As measured, unstrained BaGe4O9 (P321) has a refractive index of 1.797 (at 589 nm, in the basal plane, polarizing microscope). Calculations on BaGe4O9 (P321) (-1.6% (11-20) biaxial strain) with r²SCAN yield a minimum optical phonon frequency ω_min at the Γ point (imaginary modes negative) of 51.90 cm^-1, a mean high-frequency relative permittivity of 3.255 and a zero-frequency electronic refractive index (directional average) of 1.804.
Calculations on Fe3As2O8 (P-1) (+2% biaxial (001) strain at constant perpendicular cell length) with r²SCAN (remark: doubtful: two programs disagree under PBEsol) yield a strain-induced change in total energy of 6.800 meV/atom.
With PET-OMAD-S (machine-learned potential), we obtain for Au2GeSe3 (Cc) an arithmetic mean of the Voigt and Reuss shear moduli of 13.17 GPa, an E_VRH of 34.47 GPa, a Voigt-Reuss-Hill Poisson ratio ν_VRH of 0.309, a polycrystalline longitudinal sound velocity of 2.406 km/s, a v_t (polycrystal) of 1.266 km/s and a Θ_D (elastic) of 146.7 K.
With MACE-MPA-0 (machine-learned potential), we obtain for TaTiAl10 (R-3) (-0.5% biaxial strain in the (11-20) plane) a V/N of 16 A^3/atom.
With WC, we obtain for CoGaGe (P4/nmm) a density of states N(E) averaged over approximately E_F ± 0.2 eV of 0.441 states/eV per atom, a spin polarisation in the vicinity of the Fermi level of 21.30 %, a maximum site-projected spin moment of 0.440 μ_B, a magneto-crystalline anisotropy energy per atom (positive values indicate an easy axis) of 0.016 meV/atom, a K_u of 0.185 MJ/m³ and an orbital magnetic moment μ_L of the most magnetic species of 0.028 μ_B.
Experimentally, unstrained Nb2O5 (C2/c) has a volume of 11.91 Å³/atom (diffraction). With r²SCAN, we obtain for Nb2O5 (Pmma) (+1% (001) biaxial strain) a V/N of 13 A^3/atom.
Calculations on Ba3SSe2 (Immm) (under +1.5% shear between [001] and [100]) with GLLB-SC (remark: doubtful) yield a m_e* of 0.45 m_e.
Experimentally, unstrained HfO2 (monoclinic, P21/c) has a smallest direct gap of 5.61 eV (powder, 300 K, diffuse reflectance). Calculations on HfO2 (Pmn2_1) (under +3.38% shear between [100] and [010]) with HSE06 yield a calculated minimum direct band gap of 5.803 eV, a strain-induced change in total energy of 3.640 meV/atom and a shear stress σ_s of 3.071 GPa.